Tl4Sn5Sb8Se24 (C2/m): calculated and measured properties

Volume
- measured: 27.45 Å³/atom (293 K, diffraction)
- calculated, r2SCAN+rVV10: 27.46 Å³/atom